Compound & Space group & Method & Remark & Calculated bandgap energy [eV] & measured \\
\hline
ScTe2 & C2/m & r2SCAN+rVV10 & - & 0.00 & - \\
SrMo2O4(AsO4)2 & P21/c & HSE06 & - & 4.34 & - \\
Cr4 Cu1 Te8 Zn1 & F-43m, #216 & HSE06 & - & 0.00 & - \\
Ba1 Co2 In3 & Cmcm, #63 & r2SCAN & - & 0.00 & - \\
Br5 Cs1 K2 Mg1 & Immm, #71 & HSE06 & - & 5.12 & - \\
TlCaMoCl6 & P-31c & HSE06 & - & 3.68 & - \\
Ag1 Au1 Br6 Rb2 & I4/mmm, #139 & HSE06 & - & 0.70 & - \\
CmBN2 & R-3c & HSE06 & - & 3.40 & - \\
Ga1 P1 S1 Zn1 & R3m, #160 & GW (G0W0@r2SCAN) & - & 3.03 & - \\
Ho1 K3 O8 P2 & P21/m, #11 & HSE06 & 4f levels left out & 7.04 & - \\
O2 Rb5 Te1 Zn1 & P4/mmm, #123 & HSE06 & - & 0.00 & - \\
Mg5MnRh6 & Cmmm & r2SCAN & - & 0.00 & - \\
Mg1 O6 Ta2 & P321, #150 & HSE06 & - & 5.13 & Mg1 O6 Ta2 (P42/mnm): band gap = 4.28 eV (absorption edge in optical transmission) \\
Pt12 Ti3 V1 & P4/mmm, #123 & r2SCAN & - & 0.00 & - \\
Cl2 F5 Hg2 Rb3 & I4/mmm, #139 & HSE06 & - & 3.00 & - \\
Cr4 Mg1 Mn1 Se8 & F-43m, #216 & HSE06 & - & 1.28 & - \\
Ba3 O9 Sr1 Ta2 & P-3m1, #164 & HSE06 & - & 4.97 & - \\
Gd4 S12 Si3 & P21/c, #14 & HSE06 & - & 3.22 & - \\
C5H9ErN2O8 & C2221, #20 & HSE06 & 4f levels left out & 6.34 & - \\
Hf1 Sb2 Sr1 & R-3m, #166 & r2SCAN+rVV10 & - & 0.00 & - \\
Bi14WO24 & I4/m & r2SCAN & - & 0.00 & - \\
Be2 Cs1 F8 Ti1 & P-1, #2 & r2SCAN+U & - & 2.11 & - \\
Cl9 Cr2 Mn1 Rb3 & P-3m1, #164 & r2SCAN+U+rVV10 & - & 0.00 & - \\
Mn(SCN)2·4H2O & P21/c & HSE06 & - & 4.99 & - \\